Simulation summary

| Crystal | Symmetry | Case | Method | Result | measured |
|---|---|---|---|---|---|
| Fe3Pt2Ni | C2/m | - | PBEsol | unit cell dimension a 12.89 Å; lattice parameter b 2.641 Å; unit-cell parameter c 4.502 Å; crystal density 13.43 g cm⁻³; average nearest-neighbor distance 2.539 Å; β (conventional cell) 95.78 deg | - |
| WCrNi6 intermetallic | Pmm2 | uniaxial strain ∥ [010]: -1% | PBEsol | unit cell dimension a 4.116 Å; lattice parameter b 4.898 Å; unit-cell parameter c 4.363 Å; crystal density 11.10 g cm⁻³; average nearest-neighbor distance 2.423 Å; d_min(Cr–first shell) 2.450 Å | - |
| Ca2OsBiO6 | R-3 | - | HSE06 | unit cell dimension a 5.855 Å; crystal density 6.940 g cm⁻³; average nearest-neighbor distance 2.079 Å; d_min(O–first shell) 1.973 Å; maximum first-shell O–neighbour separation r_max 1.973 Å | - |
| C40H42 | P-1 | - | rVV10 | unit cell dimension a 6.287 Å; lattice parameter b 9.257 Å; unit-cell parameter c 13.65 Å; crystal density 1.198 g cm⁻³; average nearest-neighbor distance 1.135 Å; d_min(C–first shell) 1.088 Å | a = 6.584, b = 9.219, c = 13.54 Å (single crystal, 100 K, single-crystal X-ray diffraction, on the paper's own axes) |
| PdGeS | Pca21 | +0.75% (010) biaxial strain | HSE06 | unit cell dimension a 5.920 Å; lattice parameter b 5.919 Å; unit-cell parameter c 5.885 Å; crystal density 6.800 g cm⁻³; average nearest-neighbor distance 2.354 Å; d_min(Ge–first shell) 2.297 Å | - |
| Hf2Zr2Se7Te | Pm | +1.5% uniaxial strain along [100] | HSE06+D3 | unit cell dimension a 6.638 Å; lattice parameter b 3.780 Å; unit-cell parameter c 12.79 Å; crystal density 6.314 g cm⁻³; average nearest-neighbor distance 2.686 Å; d_min(Hf–first shell) 2.643 Å | - |
| KAu2P | I-42d | +1.5% biaxial strain in the (001) plane | r2SCAN | unit cell dimension a 5.880 Å; unit-cell parameter c 14.41 Å; crystal density 6.185 g cm⁻³; average nearest-neighbor distance 2.652 Å; d_min(K–first shell) 3.612 Å; maximum first-shell K–neighbour separation r_max 4.158 Å | - |
| Co3Pd4Ni | Pmm2 | -0.5% uniaxial strain along [010] | PBEsol | unit cell dimension a 2.656 Å; lattice parameter b 4.209 Å; unit-cell parameter c 9.068 Å; crystal density 10.83 g cm⁻³; average nearest-neighbor distance 2.563 Å; d_min(Pd–first shell) 2.556 Å | - |
| Zr2S3Se | Fmm2 | at p = 12 GPa | rVV10 | unit cell dimension a 6.043 Å; lattice parameter b 8.910 Å; unit-cell parameter c 7.860 Å; crystal density 5.613 g cm⁻³; average nearest-neighbor distance 2.511 Å; d_min(Se–first shell) 2.364 Å | - |
| Cr3WTi2C6 (chromium tungsten titanium carbide) | C2/m | uniaxial strain ∥ [010]: -4.5% | r2SCAN | unit cell dimension a 5.327 Å; lattice parameter b 8.709 Å; unit-cell parameter c 5.161 Å; crystal density 7.485 g cm⁻³; average nearest-neighbor distance 2.078 Å; d_min(Cr–first shell) 2.059 Å | - |
| MnN2O2 | P-3m1 | - | r2SCAN+rVV10 | unit cell dimension a 2.904 Å; unit-cell parameter c 8.219 Å; crystal density 3.179 g cm⁻³; average nearest-neighbor distance 1.592 Å | - |
| Ba3RuFe2O9 | P-3m1 | - | PBEsol | unit cell dimension a 5.558 Å; unit-cell parameter c 6.819 Å; crystal density 6.997 g cm⁻³; average nearest-neighbor distance 2.121 Å | - |
| CaAgAuGeS4 | C2 | - | PBEsol | unit cell dimension a 9.558 Å; lattice parameter b 7.042 Å; unit-cell parameter c 6.591 Å; crystal density 5.153 g cm⁻³; average nearest-neighbor distance 2.352 Å; β (conventional cell) 127.5 deg | - |
| TiGa2 intermetallic | Cmmm | - | r2SCAN | unit cell dimension a 3.855 Å; lattice parameter b 12.14 Å; unit-cell parameter c 3.957 Å; crystal density 6.719 g cm⁻³; average nearest-neighbor distance 2.656 Å; d_min(Ti–first shell) 2.669 Å | - |
| Sn2Si6C7Ge | R3m | - | r2SCAN | unit cell dimension a 3.272 Å; unit-cell parameter c 66.17 Å; crystal density 4.569 g cm⁻³; average nearest-neighbor distance 1.957 Å | - |
| Sc2TiInO6 (scandium titanium indium oxide) | R3 | at p = 6 GPa | r2SCAN | unit cell dimension a 5.294 Å; unit-cell parameter c 14.13 Å; crystal density 5.063 g cm⁻³; average nearest-neighbor distance 2.035 Å; d_min(Sc–first shell) 2.050 Å; maximum first-shell Sc–neighbour separation r_max 2.188 Å | - |
| CsSnH (cesium tin hydride) | P21/m | - | PBEsol | unit cell dimension a 5.685 Å; lattice parameter b 4.699 Å; unit-cell parameter c 7.763 Å; crystal density 4.329 g cm⁻³; average nearest-neighbor distance 2.181 Å; β (conventional cell) 110.8 deg | - |
| C22H24S2 | P-1 | at 1.5 GPa | HSE06+D3 | unit cell dimension a 4.328 Å; lattice parameter b 7.626 Å; unit-cell parameter c 12.40 Å; crystal density 1.444 g cm⁻³; average nearest-neighbor distance 1.164 Å; d_min(S–first shell) 1.718 Å | - |
| Nb5CrMn4 intermetallic | P4/mmm | - | PBEsol | unit cell dimension a 3.032 Å; unit-cell parameter c 15.18 Å; crystal density 8.765 g cm⁻³; average nearest-neighbor distance 2.622 Å | - |
| NbPt intermetallic | Pmma | - | r2SCAN | unit cell dimension a 4.629 Å; lattice parameter b 2.784 Å; unit-cell parameter c 5.033 Å; crystal density 14.75 g cm⁻³; average nearest-neighbor distance 2.784 Å; minimum nearest-neighbour distance for Pt 2.784 Å | - |
| RuAgF6 (ruthenium silver fluoride) | R-3 | uniaxial strain ∥ [0001]: -2.4% | HSE06 | unit cell dimension a 5.676 Å; unit-cell parameter c 14.85 Å; crystal density 3.885 g cm⁻³; average nearest-neighbor distance 1.937 Å; d_min(F–first shell) 1.863 Å; maximum first-shell F–neighbour separation r_max 1.863 Å | - |
| LiAgCrO4 (lithium silver chromium oxide) | I-4 | - | HSE06 | unit cell dimension a 5.087 Å; unit-cell parameter c 8.120 Å; crystal density 3.648 g cm⁻³; average nearest-neighbor distance 1.785 Å; d_min(O–first shell) 1.636 Å; maximum first-shell O–neighbour separation r_max 1.636 Å | - |
| LaAlTeSe | Pm | - | HSE06 | unit cell dimension a 4.369 Å; lattice parameter b 12.90 Å; unit-cell parameter c 6.128 Å; crystal density 5.717 g cm⁻³; average nearest-neighbor distance 2.733 Å; β (conventional cell) 110.0 deg | - |
| C6H3F3 | C2/c | at p = 1.5 GPa | r2SCAN+D3(BJ) | unit cell dimension a 7.773 Å; lattice parameter b 10.62 Å; unit-cell parameter c 6.570 Å; crystal density 1.891 g cm⁻³; average nearest-neighbor distance 1.208 Å; d_min(H–first shell) 1.077 Å | C6H3F3 (C2/c): a = 7.424, b = 11.59, c = 7.047 Å (single crystal, 233 K, single-crystal X-ray diffraction, on the paper's own axes) |
| ScZr2In3 intermetallic | Cmmm | -1.2% (010) biaxial strain | r2SCAN | unit cell dimension a 4.410 Å; lattice parameter b 13.57 Å; unit-cell parameter c 4.357 Å; crystal density 7.284 g cm⁻³; average nearest-neighbor distance 3.100 Å; d_min(Sc–first shell) 3.100 Å | - |
| FePt3Ni12 | P4/mmm | at 6 GPa | r2SCAN | unit cell dimension a 3.572 Å; unit-cell parameter c 14.22 Å; crystal density 12.31 g cm⁻³; average nearest-neighbor distance 2.496 Å; d_min(Pt–first shell) 2.526 Å; maximum first-shell Pt–neighbour separation r_max 2.561 Å | - |
| C2H5N3O3 | Cc | - | HSE06+D3 | unit cell dimension a 9.305 Å; lattice parameter b 3.675 Å; unit-cell parameter c 12.70 Å; crystal density 1.830 g cm⁻³; average nearest-neighbor distance 1.085 Å; β (conventional cell) 95.77 deg | a = 9.397, b = 3.673, c = 12.751 Å (single crystal, 77 K, single-crystal X-ray diffraction, on the paper's own axes) |
| MnFe2Pd2Ni7 intermetallic | Pmm2 | +3% (001) biaxial strain | PBEsol | unit cell dimension a 3.689 Å; lattice parameter b 3.703 Å; unit-cell parameter c 10.32 Å; crystal density 9.307 g cm⁻³; average nearest-neighbor distance 2.488 Å; d_min(Pd–first shell) 2.542 Å | - |
| Rh2Ni3 intermetallic | Immm | +0.75% (001) biaxial strain | PBEsol | unit cell dimension a 2.621 Å; lattice parameter b 3.537 Å; unit-cell parameter c 12.72 Å; crystal density 10.75 g cm⁻³; average nearest-neighbor distance 2.514 Å; d_min(Ni–first shell) 2.505 Å | - |
| YNiIn intermetallic | P-62m | - | r2SCAN | unit cell dimension a 7.434 Å; unit-cell parameter c 3.767 Å; crystal density 7.252 g cm⁻³; average nearest-neighbor distance 2.788 Å; minimum nearest-neighbour distance for Ni 2.663 Å | a = 7.486, c = 3.784 Å (Fe2P type) |
| RuPd2NiSi4 (ruthenium palladium nickel silicide) | Pm | uniaxial strain ∥ [010]: -0.5% | r2SCAN | unit cell dimension a 5.577 Å; lattice parameter b 3.133 Å; unit-cell parameter c 6.257 Å; crystal density 7.366 g cm⁻³; average nearest-neighbor distance 2.380 Å; d_min(Ru–first shell) 2.422 Å | - |
| BSe | R-3m | at p = 3 GPa | HSE06+D3 | unit cell dimension a 3.209 Å; unit-cell parameter c 20.29 Å; crystal density 4.944 g cm⁻³; average nearest-neighbor distance 1.870 Å; d_min(Se–first shell) 2.063 Å; maximum first-shell Se–neighbour separation r_max 2.063 Å | - |